Mg2C3 (Pnnm)
functional: HSE06
calculated band gap: 2.44 eV

Hf6Mo2WPd3 (Cmmm)
functional: PBEsol
remark: doubtful: it relaxed to a cell whose proportions differ from the given one's by over 8%
formation energy: -0.42 eV per atom

Ba2BiSbO6 (C2/m)
functional: r²SCAN
remark: without LO-TO splitting
highest zone-center phonon: 684 cm⁻¹

Hf5ZrO6 (P-6), +4.5% shear strain between [1-100] and [0001]
functional: PBEsol
remark: without LO-TO splitting
highest zone-center phonon: 562 cm⁻¹

Rb4HFBr2 (P2/m)
functional: PBEsol
static dielectric constant: 7.3

Sn4S7Te (R3m)
functional: r²SCAN
electron effective mass: 0.38 electron masses

TaWMo4 (Cmmm)
functional: PBEsol
elastic Debye temperature: 409.1 K

TiMnRhGe (F-43m), at the lattice parameters of TiMnRhSn
functional: PBEsol+SOC
largest spin moment on one atom: 0.000 μB

VPt2Al (Fm-3m)
functional: HSE06
remark: doubtful: the cell is unstable against strain in DFT
elastic constant C11: 132.2 GPa
elastic constant C12: 223.0 GPa
elastic constant C44: 83.65 GPa

Au2InSn2Sb (P-4m2)
functional: HSE06
calculated band gap: 0.00 eV

Sb2S2Se (R-3m), at 1.5 gigapascals
functional: HSE06+D3(BJ)
calculated smallest direct gap: 0.527 eV
experiment: Sb2S2Se (alloy, Pnma): band gap 1.42 eV (film, optical transmission)

MgCdZn2O4 (I-4m2), ε_biax = +3% in the (001) plane, all other strains zero
functional: r2SCAN+D3(BJ)
calculated band gap: 0.88 eV

calcium silicofluoride (Fm-3m)
functional: r2SCAN+rVV10+SOC
remark: doubtful
hole mass (harmonic mean over directions): 4.773 m_e

Hf4SnC2As (P-6m2)
functional: MACE-MPA-0 (machine-learned potential)
volume: 16.6 Å³ per atom

NaAgF2 (P6_3/mmc)
functional: vdW-DF
remark: without LO-TO splitting
highest zone-center phonon: 367 cm⁻¹

caesium bifluoride (R-3m)
functional: vdW-DF
volume: 24.0 Å³ per atom

Pd4Te7Se (P3m1)
functional: PET-OMAD-S (machine-learned potential)
shear modulus (Hill average): 26.86 GPa
Young's modulus (Hill average): 71.63 GPa
highest zone-centre vibration of the computed cell: 184.7 cm⁻¹
energy of mixing from PdTe2 and PdSe2 in the P-3m1 structure: 4.849 meV/atom
Poisson's ratio (Hill average): 0.333
longitudinal speed of sound in a polycrystal: 3.589 km/s

WVSe2Te2 (P3m1)
functional: PET-OMat-S (machine-learned potential)
remark: doubtful: it includes the strain energy of another functional's geometry
formation energy: -0.39 eV per atom

Sn5Ge4Si (Imm2), at 2 gigapascals
functional: r²SCAN
lowest optical phonon at the zone centre (negative if imaginary): 35.83 cm⁻¹

K2InBiI4Br2 (P1)
functional: PBEsol
longitudinal speed of sound in a polycrystal: 2.184 km/s
transverse speed of sound in a polycrystal: 1.026 km/s
elastic Debye temperature: 98.55 K

ZnCN2 (R-3m)
functional: LDA
lowest optical phonon at the zone centre (negative if imaginary): 218.5 cm⁻¹

Zr3S3Se2Te (P3m1), -2.4% biaxial strain in the (0001) plane
functional: rVV10
density of states within about 0.2 eV of the Fermi level: 0.239 states/eV per atom
energy relative to the unstrained cell: 11.45 meV/atom
mean in-plane stress, positive in tension: -3.265 GPa

PdAu2Cu9 (P-3m1)
functional: optPBE-vdW
formation energy: -0.07 eV per atom

RuAgGaAl (F-43m)
functional: LDA
formation energy: -0.20 eV per atom

In3SbS2 (Immm), at 0.5 GPa
functional: PBEsol
remark: without LO-TO splitting
highest zone-center phonon: 191 cm⁻¹

MgTe (F-43m), +1.6% uniaxial strain along [001]
functional: LDA
calculated smallest direct gap: 2.147 eV
experiment: unstrained MgTe (F-43m): band gap 3.67 eV (2 K)

SrO (P42/mnm), on the lattice of BaO
functional: WC
calculated smallest direct gap: 1.998 eV
experiment: unstrained SrO (phase not stated): smallest direct gap 5.79 eV (2 K, at X)

MgNbNi2 (P4/mmm)
functional: r²SCAN
lowest optical phonon at the zone centre (negative if imaginary): 150.4 cm⁻¹

AgHfPO5 (C2/c)
functional: r²SCAN
volume: 13.1 Å³ per atom

Ti4ZrV3Ge4 (I-42m)
functional: r²SCAN
formation energy: -0.56 eV per atom

InNiCu2Sn8 (I4/mmm)
functional: r2SCAN+rVV10
formation energy: 0.07 eV per atom

CaNi4AsP2 (P4/mmm)
functional: AM05
density of states within about 0.2 eV of the Fermi level: 0.607 states/eV per atom